Calculated properties

formula  symmetry  case  method  remark  mean atomic volume [Å³ per atom]  experimental value
CdHgSeTe  Pmm2, #25  (010) biaxial strain, ε = +2%  LAK  -  35.1  -
PbNb6S16  Amm2  -  PET-OMat-S (machine-learned potential)  -  23.4  -
cherepanovite (RhAs)  -  -0.8% [001] uniaxial strain  r2SCAN  -  15.6  unstrained RhAs (Pnma): volume 15.09 Å³/atom (diffraction)
RuCu₃Al₃  R3m, #160  -  r2SCAN  -  13.4  -
fcc Cr  -  -  HSE06  -  11.3  volume 12.46 Å³/atom (diffraction)
Fe₂Co₉Cu  P4/mmm, #123  -  r2SCAN  -  11.1  -
VPt4Se8Te2  P3m1  -  r2SCAN+D3(BJ)  -  21.9  -
NiAu  R-3m  -  EAM (force field)  -  14.3  -
Cd₄ZnSe₅  I4̄, #82  -  Stillinger-Weber (force field)  -  26.6  -
orthorhombic SrRuO₃  -  -  PBEsol  -  11.9  volume 12.08 Å³/atom (diffraction)
KSnAs  P63mc  -2% biaxial strain in the (10-10) plane  PBEsol  -  30.1  unstrained KSnAs (P63mc): volume 31.21 Å³/atom (diffraction)
La₂Pd₂Cu  C2/m, #12  -  HSE06  -  23.5  -
L12 Ni₃Ge  -  -  HSE06  -  11.0  -
W₂Si₃C₅  Imm2, #44  +1.5% [010] uniaxial strain  r2SCAN  -  11.6  -
SrZrTeO₆  P312, #149  -  SevenNet-l3i5 (machine-learned potential)  -  15.4  -
Ag₃HfRh₈  P3m1, #156  -  PBEsol  -  15.4  -
VSe  P63/mmc  -1.2% biaxial strain in the (10-10) plane  MACE-MPA-0 (machine-learned potential)  not the ground state  17.9  unstrained VSe (P63/mmc): volume 16.59 Å³/atom (diffraction)
PtAg  R3̄m, #166  (0001) biaxial strain, ε = -0.5%  PET-OMat-S (machine-learned potential)  -  16.3  -
IrNiCu₂  C2/m, #12  (100) biaxial strain, ε = +2%  r2SCAN  -  12.3  -
Hf4CB  I41md  -  r2SCAN+rVV10  -  17.0  -
Ni6ZnIn  P-6m2  -  PBEsol  -  11.8  -
Cs₂CaZn₂S₄  C2/m, #12  -  PBEsol  -  25.6  -
Mo₂ZrSnS₈  P2/m, #10  -  rev-vdW-DF2  -  20.2  -
anosovite-type Ta₃N₅  -  +1.5% [100] uniaxial strain  r2SCAN  -  12.9  unstrained Ta3N5 (Cmcm): volume 12.82 Å³/atom (diffraction)
C₁₀H₁₄MgN₄O₈  P1̄, #2  at 3 GPa  PET-MAD-S 1.6+D3(BJ) (machine-learned potential)  -  8.0  C10H14MgN4O8 (P-1) at ambient pressure: volume 9.69 Å³/atom (293 K, diffraction)
TiWNbC3  P3m1  -  r2SCAN  -  10.6  -
La₃PtPd₈  R3̄m, #166  -  r2SCAN  -  19.2  -
PdNi₄Cu₄In₃  P3m1, #156  at 6 GPa  r2SCAN+rVV10  -  12.9  -
PtIn₂  I4/mcm, #140  -  MACE-MPA-0 (machine-learned potential)  -  21.0  PtIn2 (Fm-3m): volume 21.48 Å³/atom (diffraction)
CSe₂  R3̄c, #167  at 1 GPa  rVV10  -  26.1  -
Si3Ge4  C2/m  at 2 GPa  PBEsol  -  21.1  -
Mg₃N₂  R3̄c, #167  -  vdW-DF-cx  -  12.4  -